When TiVO<sub>4</sub> (Pc, monoclinic) (+1% strain applied along the [001] axis) is calculated with PBE, the a is 5.506 Å, the unit-cell edge length b is 4.583 Å, the cell parameter along the c axis is 5.511 Å, the theoretical density is 4.307 g cm⁻³, the mean nearest-neighbour distance is 1.850 Å and the minimum first-shell coordination distance d<sub>min</sub> of V is 1.844 Å.
We ran GFN1-xTB (tight binding) on TaNbW<sub>2</sub>S<sub>8</sub> (Cmmm, orthorhombic) (strained +3% in shear between [001] and [100]) and found that its electronic density of states near the Fermi level (within about 0.4 eV) is 0.644 states/eV per atom, its E<sub>strain</sub> is 3.753 meV per atom and its τ is 2.120 GPa.
We ran PBE on Ba<sub>2</sub>BiTaO<sub>6</sub> (I4/m, tetragonal) (lattice fixed to that of Sr<sub>2</sub>BiTaO<sub>6</sub>) and found that its harmonic average of the effective mass of holes over crystal directions is 0.399 m_0.
We ran r2SCAN on Al<sub>5</sub>InAsSb<sub>5</sub> (Cm, monoclinic) (lattice fixed to that of InGa<sub>5</sub>AsSb<sub>5</sub>) and found that its calculated band gap is 0.99 eV.
We ran PBEsol on In<sub>2</sub>Al<sub>2</sub>PBi<sub>3</sub> (Pmm2, orthorhombic) (strained +0.75% in shear between [001] and [100]) and found that its mean nearest-neighbour distance is 2.619 Å, its minimum first-shell coordination distance d<sub>min</sub> of Bi is 2.731 Å and its longest Bi–X distance (X = first-shell neighbor) is 2.877 Å.
When BaPbHf<sub>2</sub>O<sub>6</sub> (Pmm2, orthorhombic) (+1.6% strain applied along the [001] axis) is calculated with PBEsol, the a is 4.118 Å, the unit-cell edge length b is 8.227 Å, the cell parameter along the c axis is 4.214 Å, the theoretical density is 9.277 g cm⁻³, the mean nearest-neighbour distance is 2.174 Å and the minimum first-shell coordination distance d<sub>min</sub> of Ba is 2.846 Å.
We ran PBE0@PBE on ordered In₀.₅Al₀.₅GaO₃ (R3) (uniaxial strain ∥ [11̄00]: +3%) and found that its calculated direct gap E<sub>g</sub>,dir is 4.669 eV.
We ran r2SCAN on fluorite-type CoSi2 (Fm-3m) (-1.5% biaxial strain in the (111) plane, other dimensions held) (remark: doubtful) and found that its E<sub>strain</sub> is 8.606 meV per atom.
We ran MACE-MPA-0 (machine-learned potential) on Al<sub>6</sub>N<sub>5</sub>P (Cm, monoclinic) (-3% (001) biaxial strain) and found that its cell volume per atom is 11.7 Å³/atom.
We ran HSE06@PBE on ordered Mg<sub>0.25</sub>Cd<sub>0.75</sub>Te (P3m1, trigonal) (+1% strain applied along the [11-20] axis) and found that its calculated direct gap E<sub>g</sub>,dir is 1.589 eV.
When Mo<sub>2</sub>Re<sub>2</sub>S<sub>7</sub>Se (P3m1, trigonal) (+4.5% (0001) biaxial strain) is calculated with LDA, the electronic density of states near the Fermi level (within about 0.4 eV) is 0.452 states/eV per atom.
We ran PET-OMAD-S (machine-learned potential) on cubic CdSe (F-43m, cubic) and found that its heat of formation is -0.57 eV per atom. In the lab, CdSe (P63mc) shows a formation enthalpy of -140 kJ/mol, or -0.75 eV/atom (298 K, thermochemical tables).